Simulation summary

Task: estimate the PBEsol result for La2NiPtGa4Al8 in I4/mmm.
Answer: bulk modulus B 99 GPa

Q: What does rVV10 give for C7H6N4Te in P-1 (remark: doubtful: the cell isn't fully relaxed)?
A: The bulk modulus B is 13 GPa.

Task: estimate the PET-OMAD-S (machine-learned potential) result for Cu2Ag3Sn in Cmmm (remark: doubtful: it relaxed to a cell whose proportions differ from the given one's by over 8%).
Answer: bulk modulus B 110 GPa

Task: estimate the PET-OMat-S (machine-learned potential) result for Ta8Nb2Pt in C2/m.
Answer: bulk modulus B 192 GPa

Task: estimate the PET-OMat-S (machine-learned potential) result for CdHfN2 in I41/amd.
Answer: bulk modulus B 171 GPa

Q: What does MACE-MPA-0 (machine-learned potential) give for Ba2Zn3 in R-3m?
A: The bulk modulus B is 18 GPa.

Q: What does PBEsol give for PdNi12Ag3 in P4/mmm?
A: The bulk modulus B is 198 GPa.

Q: What does rVV10 give for SnSb in R3m?
A: The bulk modulus B is 30 GPa.

Q: What does PET-OMat-S+D3(BJ) (machine-learned potential) give for Rb3K2LiSb2 in R-3m?
A: The bulk modulus B is 14 GPa.

Q: What does MACE-MPA-0 (machine-learned potential) give for ErTi3N4 in P63/mmc?
A: The bulk modulus B is 236 GPa.

Q: What does MEAM (force field) give for CoNi5 in C2/m?
A: The bulk modulus B is 195 GPa.

Task: estimate the MACE-MPA-0 (machine-learned potential) result for InLuGe2O7 in C2/m.
Answer: bulk modulus B 125 GPa

Q: What does PET-MAD-S 1.6 (machine-learned potential) give for La3S4 in Cmmm?
A: The bulk modulus B is 49 GPa.
When La3S4 (I-43d) is measured, the bulk modulus is 71.3 GPa (experimental value quoted in Table 1).

Q: What does MACE-MPA-0 (machine-learned potential) give for La3AgN3 in P4/mmm?
A: The bulk modulus B is 95 GPa.

Task: estimate the PET-OMAD-S (machine-learned potential) result for Sn4Cd3PbSe2Te6 in Pm.
Answer: bulk modulus B 48 GPa

Task: estimate the SevenNet-0 (machine-learned potential) result for Nb2Co3Cu in R-3m.
Answer: bulk modulus B 209 GPa

Q: What does PET-OMat-S (machine-learned potential) give for Zn3Hg2STe4 in R3m?
A: The bulk modulus B is 40 GPa.

Task: estimate the PBEsol result for BaPt4Ag in F-43m.
Answer: bulk modulus B 151 GPa

Task: estimate the PBEsol result for CsMg2Cd2As3 in Pmmm.
Answer: bulk modulus B 30 GPa

Q: What does MACE-MPA-0 (machine-learned potential) give for CuAu6Al in P4/mmm?
A: The bulk modulus B is 128 GPa.

Task: estimate the PET-OMat-S (machine-learned potential) result for Cu4Rh2NiAl7 in C2/m.
Answer: bulk modulus B 141 GPa

Q: What does HSE06 give for CoWAs2 in P63/mmc?
A: The bulk modulus B is 201 GPa.

Q: What does PET-OMat-S (machine-learned potential) give for La3RhSe2 in I4/mmm?
A: The bulk modulus B is 64 GPa.

Q: What does MACE-MPA-0 (machine-learned potential) give for NiAuIn3 in P2/m?
A: The bulk modulus B is 70 GPa.

Task: estimate the PBEsol result for La5Ag2Sn in I4/mcm.
Answer: bulk modulus B 45 GPa

Task: estimate the MACE-MPA-0 (machine-learned potential) result for ZrTi5Ga2O2 in Amm2.
Answer: bulk modulus B 160 GPa

Q: What does SevenNet-0 (machine-learned potential) give for Pt5Ni3 in R-3m?
A: The bulk modulus B is 248 GPa.

Task: estimate the SevenNet-0 (machine-learned potential) result for Pt4Zn3Al in I4/mmm.
Answer: bulk modulus B 171 GPa

Q: What does r2SCAN give for LaScCu2O4 in P-3m1?
A: The bulk modulus B is 120 GPa.

Task: estimate the MACE-MPA-0 (machine-learned potential) result for Ba2SnAs2 in Immm.
Answer: bulk modulus B 38 GPa

Q: What does MACE-MPA-0 (machine-learned potential) give for Ba5As2OSe in P4/mmm (on the lattice of Ba5Sb2OSe)?
A: The bulk modulus B is 25 GPa.

Q: What does MACE-MPA-0 (machine-learned potential) give for Fe7Ga in I4/mmm?
A: The bulk modulus B is 182 GPa.